DFT results

According to LDA, Sc2Co in I4/mcm has a spin moment per Sc atom of 0.00 μ_B and a spin moment per Co atom of 0.00 μ_B.

At the PBEsol level, hexagonal Sc₃In shows a spin moment per Sc atom of 0.32 μ_B. When it is measured, the ordered moment is 0.051 μB (for Sc, magnetisation).

At the HSEsol level, C15 ScCo₂ shows a spin moment per Sc atom of 0.40 μ_B and a spin moment per Co atom of 1.89 μ_B.

At the PBE level, hcp Sc in P63/mmc shows a spin moment per Sc atom of 0.00 μ_B.